Calculated properties

Task: estimate the r²SCAN result for a neutral Ir-on-Al antisite in Ir3Al (space group Pm-3m) (32-atom cell).
Answer: density of states within about 0.4 eV of the Fermi level 0.796 states/eV per atom

Q: What does r2SCAN+rVV10+SOC give for an Au_{Cu} center in Ag-Cu-Sn compound Ag2CuSn (space group Pmm2) (25% Au)?
A: The density of states within about 0.4 eV of the Fermi level is 0.252 states/eV per atom.

Q: What does PET-OMAD-S (machine-learned potential) give for the (10-10) surface of MgSn2Br6 (space group P-31m) (18.2 Å film)?
A: The surface energy is 0.17 J/m².

Q: What does r2SCAN+rVV10 give for a two-dimensional crystal of GeBiSbTe4 (space group R3m) (1 layer) (remark: doubtful)?
A: The electron affinity is 4.79 eV.

Q: What does LAK give for an Y_{Gd} center in α-GdB3O6 (1 in 4)?
A: The net spin moment of the cell is 21 μB and the largest spin moment on one atom is 6.706 μB.

Q: What does PBEsol give for ordered Al1.5Ga0.5O3 (space group R3)?
A: The calculated band gap is 4.47 eV.
Experiment gives Al1.5Ga0.5O3 (alloy, R-3c) a band gap of 7.88 eV (film, XPS energy-loss onset).

Q: What does PET-MAD-S 1.6+D3(BJ) (machine-learned potential) give for In2Al2BAs5 (space group Cm)?
A: The energy of formation is -0.28 eV per atom.

Task: estimate the PBEsol result for 1T-TiSe2 (space group P-3m1) (remark: doubtful: it includes the strain energy of another functional's geometry).
Answer: energy of formation -1.13 eV per atom

Q: What does r2SCAN+SOC give for the (11-20) face of tungsten molybdenum carbide WMo2C3 (space group P-6m2) (4.3 Å film)?
A: The density of states within about 0.2 eV of the Fermi level is 0.613 states/eV per atom.

Q: What does r²SCAN give for MgSiSb2 (space group Pna21) (remark: doubtful: it includes the strain energy of another functional's geometry)?
A: The energy of formation is -0.10 eV per atom.

Q: What does r²SCAN give for a Hg_{Ga} center in Li-Ir-Ga compound Li2IrGa (space group F-43m) (1 in 8)?
A: The lattice constant a is 5.980 Å, the mean distance from the doped site to its 8 nearest neighbours is 2.681 Å and the change in volume per atom is 2.357 %.

Task: estimate the LDA result for a two-dimensional crystal of W3S4Se2 (space group Cm) (4 layers) (remark: doubtful).
Answer: electron affinity 3.74 eV

Q: What does vdW-DF2 give for a Ge_{Ga} center in Li-Ga compound Li2Ga (space group Cmcm) (1 in 12)?
A: The density of states within about 0.4 eV of the Fermi level is 0.226 states/eV per atom.

Q: What does r²SCAN give for the (0001) surface of Lu2O3 (space group P-3m1) (5.6 Å film)?
A: The calculated smallest direct gap is 4.733 eV.
Measurements on bulk Lu2O3 (cubic, Ia-3) find a band gap of 5.8 eV.

Q: What does PBE give for the (110) face of Ti-Pd-Zn compound TiPdZn2 (space group P4/mmm) (6.4 Å film)?
A: The density of states within about 0.2 eV of the Fermi level is 0.823 states/eV per atom.

Task: estimate the optB88-vdW result for a neutral Mg vacancy in MgZn4O5 (space group R-3m) (40-atom cell).
Answer: calculated widest gap near the Fermi level 1.681 eV and calculated gap between filled and empty levels 0.000 eV
Measurements on Zn0.8Mg0.2O (alloy, wurtzite, P63mc) find an optical gap of 3.75 eV (film, 300 K, nominal composition, Mg fraction 0.1725 by EDX, Tauc plot of absorption).

Task: estimate the r2SCAN+SOC result for the barium platinum silicide BaPtSi3 (space group I4mm).
Answer: density of states within about 0.4 eV of the Fermi level 0.312 states/eV per atom

Task: estimate the LDA result for a V_{Ba}^{×} center in orthorhombic BaCl2 (space group Pnma) (24-atom cell) (remark: doubtful: the moment doesn't fit the electron count, so bands are partly filled on this k-mesh).
Answer: net spin moment of the cell 0.638 μB and largest spin moment on one atom 0.155 μB

Q: What does MACE-MPA-0+D3(BJ) (machine-learned potential) give for an As_{Se} center in 1T-HfSe2 (1 in 18)?
A: The substitution energy is 1.95 eV.

Q: What does PBE+D3(BJ) give for a sheet of HfVS4 (space group P2/m) (2 layers)?
A: The cleavage energy is 0.53 J/m².

Q: What does PBEsol give for the La-Ni-In compound La2Ni2In (space group P4/mbm)?
A: The density of states within about 0.2 eV of the Fermi level is 0.659 states/eV per atom.

Task: estimate the r2SCAN+rVV10 result for a N_{O} center in lithium hafnium oxide Li8HfO6 (space group R-3) (8.33% N).
Answer: net spin moment of the cell 1 μB and largest spin moment on one atom 0.545 μB

Q: What does HSE06@PBE give for the (10-10) surface of 4H-SiC (space group P63mc) (10.7 Å film, hydrogen-capped)?
A: The calculated smallest direct gap is 3.573 eV.
In the lab, bulk SiC (3C, F-43m) shows a smallest direct gap of 6.0 eV (298 K).

Q: What does PET-OMat-S (machine-learned potential) give for Rb2Cu2Cl3Br3 (space group Cm)?
A: The volume is 29.2 Å³ per atom.